First-principles data

According to DFT (PBE), Sn substituting for Nb in rock-salt NbC in Fm-3m (6.25% Sn) has a lattice parameter a of 4.502 Å, an average distance from the dopant site to its 6 nearest neighbors of 2.277 Å and a ΔV/V (per-atom volumes) of 1.275 %.

At the PBE+D3(BJ) level, Ga4TeSe2S in P2/m shows a lattice parameter a of 6.580 Å, a cell parameter along the b axis of 3.822 Å, a unit-cell parameter c of 16.07 Å, a density of 4.903 g/cm³, a mean nearest-neighbour distance of 2.460 Å and a conventional-cell β of 90.70 deg.

According to PBE+D3(BJ), In$_3$GaTeSe$_3$ in Cm has a lattice parameter a of 16.78 Å, a cell parameter along the b axis of 4.058 Å, a unit-cell parameter c of 7.001 Å, a density of 5.467 g/cm³, a mean nearest-neighbour distance of 2.613 Å and a conventional-cell β of 97.22 deg.

According to DFT (PBEsol), C on the N site in 2H-AlN (1 in every 18 substituted) has a lattice parameter a of 3.135 Å, a unit-cell parameter c of 4.972 Å, an average distance from the dopant site to its 4 nearest neighbors of 1.956 Å and a ΔV/V (per-atom volumes) of 0.961 %.

According to PBE+D3(BJ), Hf$_2$TiS$_3$Se$_3$ in P3m1 has a lattice parameter a of 3.593 Å and a unit-cell parameter c of 17.54 Å.

According to DFT (PBEsol), Si substituting for N (next to 3 Al and 3 Sc) in Sc2AlN3 in P-3m1 (8.33% Si) has a lattice parameter a of 3.172 Å, a unit-cell parameter c of 7.551 Å, an average distance from the dopant site to its 6 nearest neighbors of 2.392 Å and a ΔV/V (per-atom volumes) of 7.117 %.

At the PBE+D3(BJ) level, P substituting for S in PtS2 in P-3m1 (under -0.8% of biaxial strain in the (0001) plane, 1 in 18) shows a lattice parameter a of 3.555 Å, a unit-cell parameter c of 4.664 Å, an average distance from the dopant site to its 3 nearest neighbors of 2.391 Å and a ΔV/V (per-atom volumes) of -3.411 %.

According to DFT (PBEsol), W on the Ta site in AlTaO$_4$ in Cmmm (1 in every 4 substituted) has a lattice parameter a of 6.379 Å, a cell parameter along the b axis of 6.536 Å, a unit-cell parameter c of 2.954 Å, an average distance from the dopant site to its 6 nearest neighbors of 1.965 Å and a ΔV/V (per-atom volumes) of -0.863 %.

According to DFT (PBE), SnSiO$_4$ in Cmmm has a lattice parameter a of 6.331 Å, a cell parameter along the b axis of 6.503 Å, a unit-cell parameter c of 2.978 Å, a density of 5.711 g/cm³, a mean nearest-neighbour distance of 1.858 Å and a shortest nearest-neighbor distance of 1.785 Å.

At the DFT (PBE) level, Li$_3$LaCS in P3m1 shows a lattice parameter a of 3.946 Å, a unit-cell parameter c of 6.638 Å, a density of 3.780 g/cm³, a mean nearest-neighbour distance of 2.376 Å and an average nearest-neighbor distance around S (CN = 7) of 2.530 Å.

According to DFT (r2SCAN), SnSi$_3$Ge$_4$ in Cm has a lattice parameter a of 13.37 Å, a cell parameter along the b axis of 4.018 Å, a unit-cell parameter c of 6.971 Å, a density of 4.442 g/cm³, a mean nearest-neighbour distance of 2.427 Å and a conventional-cell β of 99.94 deg.

At the DFT (r2SCAN) level, B on the N site (site 1 of 2) in Ti$_5$C$_2$N$_3$ in C2/m (doped with 11.1% boron) shows a lattice parameter a of 10.05 Å, a cell parameter along the b axis of 3.030 Å, a unit-cell parameter c of 7.425 Å, an average distance from the dopant site to its 6 nearest neighbors of 2.165 Å and a ΔV/V (per-atom volumes) of 1.165 %.

According to DFT (r2SCAN), C substituting for N in Ca2N in R-3m (8.33% C) has a lattice parameter a of 3.626 Å, a unit-cell parameter c of 19.39 Å, an average distance from the dopant site to its 6 nearest neighbors of 2.480 Å and a ΔV/V (per-atom volumes) of 1.734 %.

According to DFT (PBEsol), Hf$_2$S in P6$_3$/mmc has a lattice parameter a of 3.345 Å, a unit-cell parameter c of 11.67 Å, a density of 11.43 g/cm³, a mean nearest-neighbour distance of 2.594 Å and a shortest nearest-neighbor distance of 2.594 Å. Experimentally, Hf2S (P63/mmc) has a = 3.374, c = 11.788 Å (hexagonal) and a density of 11 g/cm³ (x-ray).

According to DFT (r2SCAN), CoNi3Si8 in Pmmm has a lattice parameter a of 3.790 Å, a cell parameter along the b axis of 5.315 Å and a unit-cell parameter c of 7.585 Å.

At the DFT (PBEsol) level, P substituting for C (next to 3 Si and 1 Ta) in TaSiC2 in P3m1 (12.5% P) shows a lattice parameter a of 3.244 Å, a unit-cell parameter c of 5.629 Å, an average distance from the dopant site to its 4 nearest neighbors of 2.272 Å and a ΔV/V (per-atom volumes) of 4.959 %.

According to DFT (PBEsol), Zn substituting for Ga (6-fold site) in inverse spinel MgGa2O4 in Imma (1 in 8) has a lattice parameter a of 5.856 Å, a cell parameter along the b axis of 5.923 Å, a unit-cell parameter c of 8.252 Å, an average distance from the dopant site to its 6 nearest neighbors of 2.056 Å and a ΔV/V (per-atom volumes) of 0.551 %.

According to DFT (PBE), the indium gallium aluminum oxide InGaAl2O6 in Cm, #8 has a lattice parameter a of 12.63 Å, a cell parameter along the b axis of 3.111 Å, a unit-cell parameter c of 5.890 Å, a density of 4.912 g/cm³, a mean nearest-neighbour distance of 1.840 Å and a conventional-cell β of 102.4 deg.

At the DFT (r2SCAN) level, Sn on the Ga site in In$_2$GaSb$_3$ in Cm (1 in every 5 substituted) shows a lattice parameter a of 7.899 Å, a cell parameter along the b axis of 13.70 Å, a unit-cell parameter c of 4.582 Å, an average distance from the dopant site to its 4 nearest neighbors of 2.863 Å and a ΔV/V (per-atom volumes) of 2.631 %.

At the DFT (PBEsol) level, TiTaAl$_6$ in Cmmm shows a lattice parameter a of 5.402 Å, a cell parameter along the b axis of 8.550 Å and a unit-cell parameter c of 5.402 Å.

At the DFT (PBE) level, Cu on the Co site (next to 1 Co, 3 Mn and 4 Si) in Mn$_3$Co$_3$Si$_2$ in R-3m (doped with 16.7% copper) shows a lattice parameter a of 3.986 Å, a unit-cell parameter c of 20.01 Å, an average distance from the dopant site to its 8 nearest neighbors of 2.464 Å and a ΔV/V (per-atom volumes) of 1.806 %.

According to DFT (PBEsol), anti-Th3P4-type La$_4$Sb$_3$ has a lattice parameter a of 9.570 Å. In the lab, it shows a = 9.649 Å (diffraction).

According to DFT (PBEsol), GaB$_3$As$_3$Sb in Pmm2 has a lattice parameter a of 3.588 Å, a cell parameter along the b axis of 3.599 Å and a unit-cell parameter c of 10.38 Å.

At the DFT (PBEsol) level, O on the N site in ScIn$_3$N$_4$ in P-43m (1 in every 16 substituted) shows a lattice parameter a of 4.962 Å, an average distance from the dopant site to its 4 nearest neighbors of 2.207 Å and a ΔV/V (per-atom volumes) of 0.645 %.

At the DFT (PBEsol) level, Se on the N site (next to 4 Ga) in Ga$_4$AlN$_5$ in I-4 (1 in every 15 substituted) shows a lattice parameter a of 7.215 Å, a unit-cell parameter c of 4.556 Å, an average distance from the dopant site to its 4 nearest neighbors of 2.356 Å and a ΔV/V (per-atom volumes) of 5.910 %.

At the DFT (PBE) level, KO$_3$Br in R3m shows a lattice parameter a of 6.049 Å and a unit-cell parameter c of 8.871 Å. In the lab, it shows a = 6.015, c = 8.142 Å (KBrO3 type).

At the DFT (PBEsol) level, P on the Si site (next to 1 Ge and 3 Si) in SiGe in R3m (biaxially strained by +0.5% in the (0001) plane ({111} in cubic notation), 25% replaced by phosphorus) shows a lattice parameter a of 7.875 Å, a unit-cell parameter c of 9.451 Å, an average distance from the dopant site to its 4 nearest neighbors of 2.368 Å and a ΔV/V (per-atom volumes) of -1.382 %.

According to DFT (PBEsol), Li on the Mg site in MgZnO$_2$ in P-6m2 (1 in every 8 substituted) has a lattice parameter a of 3.477 Å, a unit-cell parameter c of 4.228 Å, an average distance from the dopant site to its 5 nearest neighbors of 2.093 Å and a ΔV/V (per-atom volumes) of -1.124 %.

According to DFT (PBE), Bi on the Zn site (site 1 of 3) in BeZnO$_2$ in P3m1 (1 in every 12 substituted) has a lattice parameter a of 2.977 Å, a unit-cell parameter c of 15.32 Å, an average distance from the dopant site to its 4 nearest neighbors of 2.241 Å and a ΔV/V (per-atom volumes) of 1.893 %.

According to r2SCAN+D3(BJ), Cl on the S site (site 7 of 7) in W$_4$S$_7$Se in P3m1 (1 in every 21 substituted) has a lattice parameter a of 3.184 Å, a unit-cell parameter c of 24.98 Å, an average distance from the dopant site to its 3 nearest neighbors of 2.542 Å and a ΔV/V (per-atom volumes) of 0.085 %.

According to DFT (PBEsol), Sb on the S site (next to 2 In and 1 Sn) in In$_4$SnS$_8$ in R3m (1 in every 16 substituted) has a lattice parameter a of 7.463 Å, a unit-cell parameter c of 18.71 Å, an average distance from the dopant site to its 3 nearest neighbors of 2.968 Å and a ΔV/V (per-atom volumes) of 0.591 %.

At the DFT (PBEsol) level, GaAl$_2$P$_2$As in P3m1 shows a lattice parameter a of 3.911 Å, a unit-cell parameter c of 9.578 Å, a density of 3.410 g/cm³, a mean nearest-neighbour distance of 2.380 Å and a shortest nearest-neighbor distance of 2.367 Å.